Simulation summary

Formula, Symmetry, System, Theory, Remark, Result, measured
YKS2, R-3m, "under uniaxial strain of +1.5% in the [11-20] direction, other dimensions fixed", LAK, -, hole eff. mass (directional harmonic avg.) 0.669 mₑ, -
ordered In0.25Ga0.25Al0.5P0.75As0.25, Amm2, ordered Amm2 structure with 50% unlike-atom pairs, DFT-LDA, doubtful: it includes the strain energy of another functional's geometry, energy relative to the ordered Pmm2 structure 12.01 meV per atom, -
NaLiSb2Se4, Cm, -, PET-OMat-S (machine-learned potential), -, formation energy per atom -0.62 eV/atom, -
ordered Mg0.5Cd0.5SnO3, R3, -, MACE-MPA-0 (machine-learned potential), -, Voigt–Reuss–Hill shear modulus 56.49 GPa; Young's modulus E in the Hill approximation 148.6 GPa; elastic tensor component C11 258.5 GPa; elastic tensor component C12 120.7 GPa; elastic tensor component C13 75.39 GPa; elastic tensor component C33 181.8 GPa, -
cubic SrF2, Fm-3m, -2% biaxial strain in the (110) plane, DFT-LDA, -, cell volume per atom 14.9 Å^3/atom, unstrained SrF2 (Fm-3m): volume 16.26 Å³/atom (diffraction)
Co, Fm-3m, no spin, WC, -, average DOS within approximately ±0.4 eV of the Fermi level 2.107 states/eV per atom, -
InSc2YP4, I4/mmm, -, PET-MAD-S 1.6 (machine-learned potential), -, lowest optical phonon frequency at Γ (imaginary shown as negative) 24.23 cm^-1, -
MnCdS2, P3m1, -, GGA-PBE, not the ground state, maximum spin magnetic moment on a single atom 4.238 μB, -
SnF4, I4/mmm, external pressure of 2 GPa, MS2, -, effective mass of electrons 0.54 mₑ, -
SrCaZr2O6, Imm2, at 20 GPa, DFT-LDA, without LO-TO splitting, highest optical phonon frequency at Γ 893 cm^-1, -
NiY3Ge2, Pnma, -, GGA-PBE, -, maximum spin magnetic moment on a single atom 0.060 μB, -
CuCoTi2, P4/mmm, -, EAM (force field), -, Voigt–Reuss–Hill shear modulus 32.28 GPa; Young's modulus E in the Hill approximation 88.91 GPa; elastic tensor component C11 131.2 GPa; elastic tensor component C12 113.8 GPa; elastic tensor component C13 118.5 GPa; elastic tensor component C33 124.0 GPa, -
ScGa2BN4, P-6m2, -, RPBE, -, average DOS within approximately ±0.2 eV of the Fermi level 0.189 states/eV per atom, -
K2NiF4-type Ca2SiO4, I4/mmm, +2% biaxial strain in the (110) plane, GGA-PBEsol, -, cell volume per atom 10.9 Å^3/atom, unstrained Ca2SiO4 (P21/c): volume 12.32 Å³/atom (diffraction)
GaIn3Sc3N7, R3m, (0001) plane strained biaxially by +1.5%, GGA-PBEsol, -, calculated bandgap energy 0.62 eV, -
Nb3TiO8, Immm, -, r²SCAN, -, cell volume per atom 11.5 Å^3/atom, -
InMn2NaS4, I-42m, -, r2SCAN+rVV10, -, effective mass of electrons 0.48 mₑ, -
Ba2LaCu2TaO8, P4/mmm, -, GGA-PBEsol, doubtful, average DOS within approximately ±0.4 eV of the Fermi level 0.161 states/eV per atom, -
TiMnO3-II, -, "+3% (0001) biaxial strain, out-of-plane dimension fixed", GGA-PBE, -, maximum spin magnetic moment on a single atom 4.362 μB; strain energy 20.74 meV per atom; avg. in-plane stress (+ = tension) 9.937 GPa, "unstrained TiMnO3 (R3c): ordered moment 3.9 μB (for Mn, 2 K, neutron diffraction)"
V2SeS, C2/m, -, DFT-LDA, -, average DOS within approximately ±0.2 eV of the Fermi level 0.967 states/eV per atom, -
V3Ta2CN4, P3m1, (10-10) plane strained biaxially by -2.4%, PET-OMat-S (machine-learned potential), -, strain energy 27.93 meV per atom; avg. in-plane stress (+ = tension) -20.18 GPa, -
Sc2S2Se, I-4m2, external pressure of 1.5 GPa, DFT-LDA, -, calculated minimum direct band gap 0.312 eV, -
FeCl2, R-3m, -, vdW-DF2, -, cell volume per atom 22.9 Å^3/atom, volume 21.91 Å³/atom (diffraction)
AlGa2N3, P3m1, -, GGA-PBE, -, calculated bandgap energy 2.57 eV, "AlGa2N3 (alloy, P63mc): band gap 4.09 eV (film, photoluminescence peak)"